First-principles data

- cubic manganese(II) chromite [F4̄3m]: HSE06 theoretical widest DOS gap near the Fermi level E_F 3.717 eV, theoretical energy of the lowest unoccupied state relative to the highest occupied state 3.717 eV, maximum atom-resolved spin moment 4.006 Bohr magnetons [measured: MnCr2O4 (Fd-3m): band gap 2.5 eV (single crystal, 10 K, optical conductivity onset from reflectivity)]